With RPBE, we obtain for O8Te3Zr (Ia-3) a high-frequency dielectric constant ε_∞ of 4.32.

With r2SCAN+rVV10, we obtain for HoN (Fm-3m) (remark: 4f levels left out) a calculated energy gap of 0.36 eV. Experiment gives HoN (Fm-3m) a smallest direct gap of 1.48 eV (film, optical spectroscopy).

With vdW-DF2, we obtain for L12 FeNi3 a magnetization M of 1.20 μB per atom. Experimentally, it has a saturation moment per atom of 1.183 μB (magnetic induction).

With HSE06+D3, we obtain for S3SnZr (Pnma) (remark: without LO-TO splitting) a highest Γ-point phonon frequency of 356 cm-1. Measurements on it find a highest zone-centre phonon of 331.5 cm⁻¹ (single crystal, 5 K, Raman).

Calculations on L12 NbRh3 with HSE06+D3 yield an enthalpy of formation of -0.73 eV atom⁻¹.

With r2SCANh, we obtain for Mn3B4 (Immm) a μ_spin(Mn) of 2.85 μB. Experimentally, Mn3B4 (Immm) has an ordered moment of 2.92 μB (for Mn, the larger of two Mn sites' saturated moments, by neutron diffraction).

Calculations on LaNiC2 (Amm2) with rVV10 yield an atomic volume of 14.3 A^3/atom.

Calculations on NbNi3 (Pmmn) with vdW-DF2 yield a lattice constant a of 4.365 Å, a lattice constant b of 5.239 Å and a lattice constant c of 4.658 Å. As measured, it has a = 4.26, b = 5.116, c = 4.565 Å (diffraction, on the paper's own axes).

Calculations on LaCuOTe (P4/nmm) (on the r2SCAN structure) with hybrid DFT (HSE06) yield a calculated energy gap of 2.19 eV. Experiment gives LaCuOTe (P4/nmm) a band gap of 2.4 eV (indirect).

With HSEsol, we obtain for magnesite (MgCO3) (R-3c) a calculated minimum direct band gap of 7.73 eV.

With SCAN, we obtain for K2CrO4 (Pnma) an enthalpy of formation of -2.18 eV atom⁻¹. Experiment gives it a formation enthalpy of -1382.8 kJ/mol (298 K).

Calculations on rhombohedral bismuth triselenide with rVV10 yield a calculated energy gap of 0.12 eV. When it is measured, the band gap is 0.35 eV (rhombohedral alpha).

With mTASK, we obtain for marcasite-type OsP2 (Pnnm) (on the r2SCAN structure) a calculated minimum direct band gap of 1.39 eV.

Calculations on CeIr2 (Fd-3m) with optB86b-vdW yield a magnetization M of 0.00 μB per atom.

With DFT-PBEsol, we obtain for Al4W (Cm) a magnetization M of 0.00 μB per atom.

With diffusion Monte Carlo, we obtain for potassium hydride (Fm-3m) (based on the r2SCAN crystal structure) a cohesive energy per atom of 1.91 eV atom⁻¹. Experimentally, KH (Fm-3m) has a cohesive energy of 1.89 eV per atom.

With MS2, we obtain for monoclinic cupric fluoride a lattice constant a of 3.369 Å, a lattice constant b of 4.531 Å, a lattice constant c of 5.315 Å and a lattice angle β of 120.23 degrees. In experiments on it, a = 3.294, b = 4.568, c = 5.358 Å (4.2 K, neutron powder diffraction, on the paper's own axes).

With r2SCAN0, we obtain for cubic Laves phase PrPt2 an atomic volume of 19.4 A^3/atom. In the lab, PrPt2 (Fd-3m) shows a volume of 19.09 Å³/atom (diffraction).

With an optimally tuned hybrid with spin-orbit coupling, we obtain for RbCu2VS4 (Ama2) (on the r2SCAN structure) a calculated minimum direct band gap of 2.62 eV. When it is measured, the band gap is 1.45 eV (optical measurement).

With hybrid DFT (HSE06), we obtain for Ge3Ti5 (P63/mcm) a magnetization M of 0.06 μB per atom.

With revPBE+D3, we obtain for BaNd2O5Zn (I4/mcm) an atomic volume of 14.7 A^3/atom. Experiment gives it a volume of 14.72 Å³/atom (diffraction).

With OFR2, we obtain for Rh2VSn (I4/mmm) a μ_spin(V) of 1.26 μB.

With vdW-DF3-opt2, we obtain for dwornikite (NiSO4·H2O) a μ_spin(Ni) of 1.58 μB.

With DFT (r2SCAN), we obtain for orthorhombic europium trifluoride a μ_spin(Eu) of 5.91 μB.

Calculations on CsH2PO4 (P21/m) with r2SCAN+D4 yield an orientation-averaged shear modulus G of 11.2 GPa, a Young's modulus of a randomly oriented polycrystal of 29.2 GPa, a Poisson's ratio of a randomly oriented polycrystal of 0.308, an elastic stiffness constant C11 of 85.8 GPa, an elastic stiffness constant C12 of 14.6 GPa and an elastic stiffness constant C13 of 10.4 GPa.

With DFT-PBEsol, we obtain for CdCl2-type nickel dichloride an enthalpy of formation of -0.68 eV atom⁻¹. As measured, it has a formation enthalpy of -305.33 kJ/mol (298.15 K).

Calculations on ZnTe (F-43m) with PBE0 yield a highest zone-centre mode frequency (LO/TO splitting included) of 206 cm-1 and an ω_LO(Γ) of 206 cm-1. When it is measured, the zone-centre LO phonon is 210 cm⁻¹ (low temperature, from phonon peak separation, cathodoluminescence phonon replicas).

Calculations on carlinite (thallous sulfide) with DFT (r2SCAN) yield an atomic volume of 30.7 A^3/atom. Experiment gives Tl2S (R3) a volume of 28.71 Å³/atom (diffraction).

With r2SCANh, we obtain for spinel FeO4V2 a μ_spin(Fe) of 3.70 μB and a μ_spin(V) of 1.74 μB. Experiment gives it an ordered moment of 0.85 μB (spinel, for V).

With DFT (LDA), we obtain for O11Pb2Se2V2 (P-1) a lattice constant a of 6.696 Å, a lattice constant b of 7.040 Å, a lattice constant c of 9.629 Å, an α of 96.64 degrees, a lattice angle β of 93.04 degrees and a γ of 95.92 degrees.

With G0W0 from r2SCAN, we obtain for AsBrHg3S4 (P63mc) (based on the r2SCAN crystal structure) a calculated minimum direct band gap of 2.99 eV.

With vdW-DF3-opt2, we obtain for La3Ni (Pnma) an atomic volume of 28.9 A^3/atom.